Calculated properties

PBEsol gives Ca4PdO6 (#167) a lowest optical phonon at the zone centre (negative if imaginary) of 111.1 cm⁻¹, a mean electronic relative permittivity of 5.117 and a long-wavelength refractive index (mean over directions) of 2.262. vdW-DF2 gives Ca2RhAlO6 (#12) (remark: doubtful: it includes the strain energy of another functional's geometry) a formation energy of -2.5 eV per atom. PET-MAD-S 1.6 (machine-learned potential) gives platinum (#166) (+2% biaxial strain in the (0001) plane) a volume of 16 Å³ per atom. Measurements on unstrained Pt (Fm-3m) find a volume of 15.08 Å³/atom (diffraction). SCAN predicts that ZrNi2Si (#194) has a calculated band gap of 0.0 eV. r2SCAN+D3(BJ) gives carbon dioxide (#62) (at 1.5 GPa) a hole mass (harmonic mean over directions) of 3.296 m_e. PBEsol gives Cd5BeS5Te (P3m1) (remark: without LO-TO splitting) a highest zone-center phonon of 590 cm⁻¹. PET-OMat-S (machine-learned potential) gives Nb3VCo2Si4 (C2) a lowest optical phonon at the zone centre (negative if imaginary) of -28.62 cm⁻¹. MEAM (force field) gives Co3Ni4 (I4/mmm) a lowest optical phonon at the zone centre (negative if imaginary) of 93.07 cm⁻¹. HSE06 predicts that Ca2PbO3 (P-3m1) has a calculated band gap of 3.1 eV. PBEsol predicts that PbCuF4 (#12) (remark: doubtful) has a hole mass (harmonic mean over directions) of 1.972 m_e. optB86b-vdW gives PtPdAuGa (#99) a density of states within about 0.2 eV of the Fermi level of 0.292 states/eV per atom and a mean Fermi velocity of 8.413 10⁵ m/s. GW (G0W0 from PBEsol) predicts that Sr4MgZnSb4 (#8) (-0.75% biaxial strain in the (001) plane) has a calculated smallest direct gap of 1.289 eV. r²SCAN predicts that BaCaBiBr (#166) (remark: doubtful) has a hole mass (harmonic mean over directions) of 1.524 m_e. HSE12s gives CH4N2Se (P-421m) a calculated band gap of 4.5 eV. r²SCAN gives TaNbRu2Cu4 (#25) (-1% uniaxial strain along [001]) a density of states within about 0.2 eV of the Fermi level of 0.638 states/eV per atom, an energy relative to the unstrained cell of 0.464 meV/atom and a uniaxial stress, positive in tension of -1.201 GPa. PET-OMat-S (machine-learned potential) predicts that yttrium oxytelluride (#139) has a volume of 19 Å³ per atom.